Calculated properties

SevenNet-l3i5 (machine-learned potential) predicts that Pb2ZrVS6 in P-3m1, trigonal (remark: without LO-TO splitting) has a highest-frequency Γ mode without LO–TO splitting of 365 cm-1. PBEsol predicts that full-Heusler NbFe2Al in Fm-3m, cubic (+1.5% biaxial strain in the (001) plane) (remark: without LO-TO splitting) has a highest-frequency Γ mode without LO–TO splitting of 348 cm-1. PBEsol predicts that K2TaNbO6 in Pm (-2.25% biaxial strain in the (001) plane) (remark: without LO-TO splitting) has a highest-frequency Γ mode without LO–TO splitting of 839 cm-1. PET-OMat-S (machine-learned potential) predicts that hafnium(IV) silicate in I41/amd, tetragonal (+1.12% shear strain between [100] and [001]) (remark: without LO-TO splitting) has a highest-frequency Γ mode without LO–TO splitting of 991 cm-1. Experiment gives unstrained HfSiO4 (I41/amd) a highest zone-centre phonon of 1018 cm⁻¹ (Raman spectroscopy). LDA+U predicts that Rb2AuCuO4 in Amm2, orthorhombic (remark: without LO-TO splitting) has a highest-frequency Γ mode without LO–TO splitting of 649 cm-1. PBEsol predicts that KNi2Se2 in I4/mmm, tetragonal (+2% biaxial strain in the (001) plane) (remark: without LO-TO splitting) has a highest-frequency Γ mode without LO–TO splitting of 227 cm-1. r2SCAN+SOC gives a 2D slab of ordered W0.5Mo0.5Se2 (remark: without LO-TO splitting) a highest-frequency Γ mode without LO–TO splitting of 342 cm-1. PBE predicts that ordered Cd0.5Zn0.5S in P-4m2, tetragonal (remark: without LO-TO splitting) has a highest-frequency Γ mode without LO–TO splitting of 291 cm-1. SevenNet-0 (machine-learned potential) gives CePbGa2O6 in R32, rhombohedral (remark: without LO-TO splitting) a highest-frequency Γ mode without LO–TO splitting of 644 cm-1. r2SCAN gives CsCl-type CdY (remark: without LO-TO splitting) a highest-frequency Γ mode without LO–TO splitting of 129 cm-1. GFN1-xTB (tight binding) gives ordered Sn0.25Si0.25Ge0.5 in P3m1, trigonal (+1.2% uniaxial strain along [11-20]) (remark: without LO-TO splitting) a highest-frequency Γ mode without LO–TO splitting of 377 cm-1. PBEsol predicts that GeSn5N8 in F-43m (remark: without LO-TO splitting) has a highest-frequency Γ mode without LO–TO splitting of 761 cm-1. MACE-MPA-0 (machine-learned potential) gives a sheet of TaInPCl (+1.5% biaxial strain in its plane) (remark: without LO-TO splitting) a highest-frequency Γ mode without LO–TO splitting of 294 cm-1. PET-MAD-S 1.6 (machine-learned potential) predicts that ordered Ta0.5Nb0.5P in Imm2, orthorhombic (remark: without LO-TO splitting) has a highest-frequency Γ mode without LO–TO splitting of 377 cm-1. PBE predicts that YCuOS in Pmm2, orthorhombic (+2.4% biaxial strain in the (001) plane) (remark: without LO-TO splitting) has a highest-frequency Γ mode without LO–TO splitting of 397 cm-1. LDA gives SnSi3 in P3m1 (remark: without LO-TO splitting) a highest-frequency Γ mode without LO–TO splitting of 468 cm-1.